First-principles data

We ran r2SCANh on Zn16TlGe8Si8As31 (P1) and found that its formation energy is -0.23 eV per atom.
We ran r2SCAN on the (20-21) surface of Zr2W3Re (P63/mmc) and found that its surface energy is 3.14 J/m².
We ran r2SCAN on Hf2 O5 Pb1 (P-1, No. 2) and found that its magnetic moment is 0.00 μB per atom.
When Cu2 O1 (C2/m, No. 12) is calculated with r2SCAN+U+rVV10, the volume is 12.7 Å³ per atom. Experimentally, Cu2 O1 (Pn-3m) has a volume of 12.96 Å³/atom (diffraction).
We ran G₀W₀@r2SCAN on Be1 O4 W1 (F-43m, No. 216) and found that its calculated excess of the least direct gap over the band gap by G0W0, before the exciton is 0.00 eV.
We ran r2SCAN on Ge3 Mn2 O18 Sr6 Ti1 (P-3m1, No. 164) and found that its shear modulus is 131 GPa and its Young's modulus is 319 GPa.
We ran r2SCAN+rVV10 on CsHf8Nb8Si16Sb9Te7 (Cm) and found that its volume is 22.8 Å³ per atom.
We ran r2SCAN+rVV10 on Cs2 F2 Gd1 H4 Na1 (Imm2, No. 44) (remark: the magnetic order is undecided) and found that its largest atomic moment is 6.82 μB, its magnetisation is 0.43 T and its lead of parallel spins over the best other order is 0.0 meV per magnetic atom.
When the (101) surface of Mg2Sn7Te10 (P4/mmm) is calculated with r2SCAN+rVV10, the surface energy is 0.34 J/m².
We ran r2SCAN on Ti5N6 (C2/m) and found that its elongation of the equilibrium shape is 1, its flatness of the equilibrium shape is 1.09, its share of the equilibrium shape on its main form of face is 54 %, its mean surface energy of the equilibrium shape is 1.26 J/m², its formation energy of a 5 nm particle is -1.646 eV per atom and its sphericity of the equilibrium shape is 0.83.
When Au38 Cs1 Y18 (Fmm2, No. 42) is calculated with r2SCAN, the volume is 22.1 Å³ per atom.
When Cu3 Ga1 Ni1 (Cm, No. 8) is calculated with r2SCAN, the density is 9.06 g/cm³, the energy above competing phases is 52 meV/atom, the cohesive energy is 3.94 eV/atom and the states at Fermi level is 0.40 per eV per atom.
When Al5Si4C4N5 (P3m1) (gap: HSE06, wavelength: 589, thickness: 500) is calculated with r2SCAN+rVV10, the calculated Kane energy of the transition across the least direct gap is 0.02 eV.
We ran r2SCAN on a neutral V vacancy in KIn3Cr2V2Cl12 (C2) (V-rich) and found that its formation energy is 1.69 eV.
We ran r2SCAN on a (001) slab of Cu3 Ir8 Li4 Sb4 Sc3 Sn6 Zr7 (Pm, No. 6) and found that its surface energy is 1.41 J/m².
When ThIrIn (P-62m) is calculated with r2SCAN, the density is 13.14 g/cm³, the energy above competing phases is -70 meV/atom, the cohesive energy is 6.03 eV/atom and the states at Fermi level is 0.60 per eV per atom.
We ran r2SCAN+rVV10 on Co20 Se42 Ta1 (P-3, No. 147) and found that its shear modulus is 25 GPa and its Young's modulus is 67 GPa.
We ran r2SCAN on Ca7 F48 Nb8 Sn1 (P1, No. 1) (remark: the magnetic order is undecided) and found that its magnetic moment is 0.12 μB per atom.
We ran DD-RSH-CAM with spin-orbit coupling on GaAl3N4 (Cmcm) and found that its calculated band gap is 5.51 eV. In experiments on Al0.75Ga0.25N (alloy, wurtzite, P63mc), the band gap is 5.25 eV (film, 300 K, deep-UV photoluminescence).
We ran r2SCAN on CsPt2CuSi (I-4m2) and found that its shear modulus is 9 GPa and its Young's modulus is 25 GPa.
We ran r2SCAN on a neutral Va_O center in Mn3 Ni4 O24 Sc1 Ti8 (R3, No. 146) and found that its change of the net moment by a vacancy is 0.00 μB.
We ran r2SCAN on L12 PdCu3 (Pm-3m, No. 221) and found that its formation energy is -0.10 eV per atom.
We ran the study of adsorption in HSE06+D4 (starting from r2SCAN's structures) on a (001) slab of Ir5 Ni10 Os1 Te32 (C2/m, No. 12) and found that its adsorption energy of H by HSE06+D4 is -0.45 eV, its adsorption energy of S by HSE06+D4 is 0.18 eV and its adsorption energy of H less that of S by HSE06+D4 is -0.63 eV.
We ran r2SCAN on Ge15 Mo2 Sb2 Si15 Sn30 (P1, No. 1) and found that its shear modulus is 27 GPa and its Young's modulus is 70 GPa.
When C4 U1 Zr3 (I4/mmm, No. 139) is calculated with r2SCAN, the density is 8.50 g/cm³, the energy above competing phases is 14 meV/atom, the cohesive energy is 7.45 eV/atom and the states at Fermi level is 0.47 per eV per atom.
We ran LDA on Ni2PtSi6 (Immm) and found that its volume is 13.8 Å³ per atom.
We ran r2SCAN+rVV10 on As1 Ir2 (Fm-3m, No. 225) and found that its density is 16.38 g/cm³, its energy above competing phases is 251 meV/atom, its cohesive energy is 6.11 eV/atom and its states at Fermi level is 0.27 per eV per atom.
When NaCdInI2Br2 (Pnma) is calculated with r2SCAN, the formation energy is -1.03 eV per atom.
When CsBeScSe3 (Cmcm) is calculated with r2SCAN, the magnetic moment is 0.00 μB per atom.
When a (012) slab of orthorhombic Cr2B is calculated with r2SCAN, the surface energy is 3.29 J/m².
We ran r2SCAN on Al7 Mn1 Ta4 (R-3m, No. 166) and found that its shear modulus is 125 GPa and its Young's modulus is 300 GPa.
When a (110) slab of Ac2 Ga1 Ni2 (Immm, No. 71) (ISPIN = 1) is calculated with r2SCAN, the surface energy is 0.74 J/m².